DFT results

SmSF (space group P4/nmm, no. 129) / DFT-r2SCAN / mean vibrational wavenumber of the Sm sublattice 125 cm⁻¹ / mean vibrational wavenumber of the S sublattice 250 cm⁻¹ / mean vibrational wavenumber of the F sublattice 271 cm⁻¹
Bi₂OSe₂ (space group Ibam, no. 72) / DFT-r2SCAN (remark: has imaginary modes; without LO-TO splitting) / highest phonon wavenumber at q = 0 (without LO–TO splitting) 407 cm⁻¹
BaMg₅Bi₄ (space group P3̄m1, no. 164), 300 K / r²SCAN+rVV10 / force from third-order IFCs as % of that from second-order IFCs at classical thermal displacements 24 / Γ_4ph as a percentage of Γ_total for heat-carrying phonons 14 / 100 × κ_C/(κ_P + κ_C) 11
Tm₆UO₁₂ (space group R3̄, no. 148) / DFT-r2SCAN / Tm c-axis RMS displacement at 298 K 0.063 Å / rms displacement of Tm perpendicular to c at 298 K 0.066 Å / U c-axis RMS displacement at 298 K 0.054 Å / rms displacement of U perpendicular to c at 298 K 0.052 Å / O c-axis RMS displacement at 298 K 0.077 Å / rms displacement of O perpendicular to c at 298 K 0.083 Å
ZnSe (space group R3m, no. 160), n-type carriers / r²SCAN + SOC / maximum power factor divided by relaxation time at 300 K 1.4 ×10¹⁰ W/(m K² s) / maximum power factor divided by relaxation time at 600 K 3.9 ×10¹⁰ W/(m K² s) / maximum power factor divided by relaxation time at 900 K 7.1 ×10¹⁰ W/(m K² s)
LaCuSb₂ (space group P4/nmm, no. 129) / DFT-r2SCAN / EPC constant λ 0.52 / relative contribution of the three lowest phonon branches to λ 38 % / SC transition temperature (Tc) 0.72 K / T_c^aniso 1.2 K / critical temperature T_c estimated with McMillan's equation 0.87 K / Tc (Allen-Dynes) 0.89 K; vs measured: superconducting temperature = 1 K (by resistivity, magnetisation and heat capacity, on a single crystal)
VS2 (space group Fmm2) / DFT-HSE06 / optical dielectric constant 14.5 / refractive index n 3.80 / optical anisotropy Δn 1.935 / sub-gap reflectivity R 0.341 / electronic dipole polarizability 10.5 Å³ per formula unit
Sr₃LaNb₃O₁₂ (space group R3, no. 146) / DFT-r2SCAN / Sr c-axis RMS displacement at 298 K 0.098 Å / rms displacement of Sr perpendicular to c at 298 K 0.089 Å / La c-axis RMS displacement at 298 K 0.085 Å / rms displacement of La perpendicular to c at 298 K 0.077 Å / Nb c-axis RMS displacement at 298 K 0.062 Å / rms displacement of Nb perpendicular to c at 298 K 0.063 Å
SrSiF₆ (space group R3̄m, no. 166) / DFT-r2SCAN (remark: has imaginary modes) / optical dielectric constant 2.12 / ionic part of the relative permittivity 6.38 / refractive index n 1.46 / optical anisotropy Δn 0.023 / sub-gap reflectivity R 0.034 / electronic dipole polarizability 6.04 Å³ per formula unit
ZnMo₂O₇ (space group P2₁, no. 4), holes / r²SCAN + SOC / thermoelectric power at 600 K and a carrier density of 1e+18 cm⁻³ 757 μV K⁻¹ / thermoelectric power at 600 K and a carrier density of 1e+19 cm⁻³ 558 μV K⁻¹ / thermoelectric power at 600 K and a carrier density of 1e+20 cm⁻³ 360 μV K⁻¹ / thermoelectric power at 600 K and a carrier density of 1e+21 cm⁻³ 159 μV K⁻¹
Sr₂NbO₃N (space group Cmcm, no. 63) / HSE06 + SOC / S_undoped(900 K) with DOS scattering -517 μV K⁻¹
Ag3VSe2S2 (space group Cmm2), holes / r²SCAN + SOC (remark: The undoped crystal's own electrons and holes change the coefficient by 10 μV/K or more up to 10¹⁸ per cm³ at 600 K and up to 10¹⁹ at 900 K, and the second set's often at heavier doping and lower temperature too. Those values hang on the gap, and on giving electrons and holes the same relaxation time. r2SCAN usually makes a gap too narrow. HSE06 gives these bands a gap of 1.57 eV) / thermoelectric power at 600 K and a carrier density of 1e+18 cm⁻³ 644 μV K⁻¹ / thermoelectric power at 600 K and a carrier density of 1e+19 cm⁻³ 467 μV K⁻¹ / thermoelectric power at 600 K and a carrier density of 1e+20 cm⁻³ 278 μV K⁻¹ / thermoelectric power at 600 K and a carrier density of 1e+21 cm⁻³ 114 μV K⁻¹